Simulation summary

| Formula | Symmetry | System | observed | Method | Remark | Top optical phonon [cm⁻¹] |
|---|---|---|---|---|---|---|
| 2H β-GaSe | - | +1.6% biaxial strain in the (0001) plane | unstrained GaSe (hexagonal layered (beta), P63/mmc): highest zone-centre phonon 306.4 cm⁻¹ (single crystal, Raman scattering) | vdW-DF-cx | without LO-TO splitting | 295 |
| Sn2SSe | R-3m | on the lattice of Pb2SSe | - | PET-OMat-S (machine-learned potential) | without LO-TO splitting | 157 |
| TiNiGe half-Heusler | - | - | - | DFT (PBEsol) | without LO-TO splitting | 291 |
| LiI | Fm-3m | - | LiI (Fm-3m): highest zone-centre phonon 144 cm⁻¹ (film, far-infrared transmission) | DFT (PBE) | without LO-TO splitting | 117 |